First-principles data

ordered In0.5Ga0.5Se, two-dimensional structure by DFT (PBEsol) -> lowest optical phonon at the zone centre (negative if imaginary) 44.34 cm⁻¹
Sn3Si3C4Ge2 (P3m1), pressurized to 20 GPa by DFT (PBE) -> change in volume -14.40 %
WSTe (P-6m2) by PBE+D3(BJ) -> lattice constant a 3.312 Å, lattice constant c 12.97 Å, density 9.259 g/cm³, mean distance to the nearest neighbour 2.572 Å
BaSnZr2O6 (barium tin zirconium oxide) (Amm2) by RPBE (remark: doubtful) -> hole mass (harmonic mean over directions) 3.588 m_e
ZrWTi2Si4 (Pmm2) by DFT (PBE) -> density of states within about 0.2 eV of the Fermi level 0.582 states/eV per atom
ZrSSe (P3m1) by rev-vdW-DF2 -> bulk modulus 35 GPa
W2SSe3 (P3m1), -1% uniaxial strain along [1-100] by GFN1-xTB (tight binding) -> hole mass (harmonic mean over directions) 0.787 m_e, energy relative to the unstrained cell 1.073 meV/atom, uniaxial stress, positive in tension -1.892 GPa
AuCu2Sn3 intermetallic (Cm), -1.5% equibiaxial strain in (001) by MACE-MPA-0 (machine-learned potential) -> volume 20.7 Å³ per atom
CsBa2PI2 (P-6m2), +2.25% shear deformation between [0001] and [11-20] by DFT-LDA (remark: without LO-TO splitting) -> highest zone-center phonon frequency 229 cm⁻¹
Ag2InSn intermetallic (Cmmm) by DFT (PBE) -> formation energy 0.04 eV per atom
vacancy-ordered double perovskite rubidium hexachloroplatinate(IV) by DFT (PBEsol) -> density 3.981 g/cm³, mean distance to the nearest neighbour 2.581 Å, lattice constant a 9.884 Å, mean distance from the Rb site to its 12 nearest neighbours 3.498 Å [experiment: density 3.94 g/cm³ (cubic, 291 K), a = 9.9 Å (K2PtCl6 type (J1_1))]
HfVMo2N4 (hafnium vanadium molybdenum nitride) (Pmm2) by SevenNet-0 (machine-learned potential) -> formation energy -0.78 eV per atom
GaP (gallium(III) phosphide) (R-3m), +1.2% equibiaxial strain in (0001) by DFT (PBEsol) -> volume 20.6 Å³ per atom [experiment: unstrained GaP (F-43m): volume 20.24 Å³/atom (diffraction)]
Mg4PTe2Br (Pmm2) by DFT (PBE) -> volume 31.5 Å³ per atom
1T-zirconium(IV) selenide, using the SnSe2 cell parameters by HSEsol -> calculated smallest direct gap 1.502 eV [experiment: unstrained ZrSe2 (P-3m1): smallest direct gap 1.61 eV]
InAlN2 (Pna21), -1% uniaxial strain along [010] by DFT (PBE) -> hole mass (harmonic mean over directions) 0.569 m_e, energy relative to the unstrained cell 0.916 meV/atom, uniaxial stress, positive in tension -2.163 GPa
GaAl2Sb3 (gallium aluminum antimonide) (I-4m2), ε_[001] = +0.5%, uniaxial by r2SCAN meta-GGA -> calculated band gap 1.08 eV
WMoMnB2 (tungsten molybdenum manganese boride) (Cmmm) by revPBE -> density of states within about 0.2 eV of the Fermi level 0.443 states/eV per atom, spin polarisation near the Fermi level -3.80 %, largest spin moment on one atom 1.940 μB
ordered Cd0.5Mg0.5Cl2 (I-4) by MACE-MPA-0 (machine-learned potential) (remark: doubtful: it relaxed to a cell whose proportions differ from the given one's by over 8%) -> volume 34.7 Å³ per atom
InVS2Se2 (P3m1) by PBE+D3(BJ) -> volume 20.5 Å³ per atom
Hf2ZrNbO8 (hafnium zirconium niobium oxide) (Pmm2), ε_[100] = +1%, uniaxial by DFT (PBEsol) -> volume 10.8 Å³ per atom
GaZn intermetallic (P-6m2), using the CdZn cell parameters by DFT (PBEsol) -> density of states within about 0.2 eV of the Fermi level 0.363 states/eV per atom
Cu2AuAl (Fm-3m) by PET-OMat-S (machine-learned potential) (remark: without LO-TO splitting) -> highest zone-center phonon frequency 225 cm⁻¹
SnFeGe (tin iron germanide) (Ima2), spin-restricted by DFT (PBE) (remark: doubtful: it includes the strain energy of another functional's geometry) -> energy relative to the ferromagnetic start 196.7 meV per Fe atom
W2MoZrS8 (P-6m2) by rev-vdW-DF2 -> volume 18.9 Å³ per atom
HfGeO4 (Pnc2) by DFT (PBE) -> hole mass (harmonic mean over directions) 1.654 m_e
ScFeTe3 (Pm-3m) by PET-OMat-S (machine-learned potential) (remark: without LO-TO splitting) -> highest zone-center phonon frequency 205 cm⁻¹
Hg4Zn4S5Se3 (Cm) by WC -> volume 23.2 Å³ per atom
Ir3PtNiSi5 (iridium platinum nickel silicide) (P4mm) by DFT (PBE) -> density 12.15 g/cm³, mean distance to the nearest neighbour 2.567 Å, lattice constant a 2.866 Å, lattice constant c 16.15 Å, mean distance from the Ir site to its first shell of neighbours 2.669 Å
TiSSe, two-dimensional structure by DFT-LDA -> work function 5.70 eV
In2Ga5AlP8 (P3m1) by DFT (PBEsol) -> hole mass (harmonic mean over directions) 0.324 m_e
cubic perovskite calcium tin oxide by rigid-ion Morse (force field) -> lowest optical phonon at the zone centre (negative if imaginary) -37.86 cm⁻¹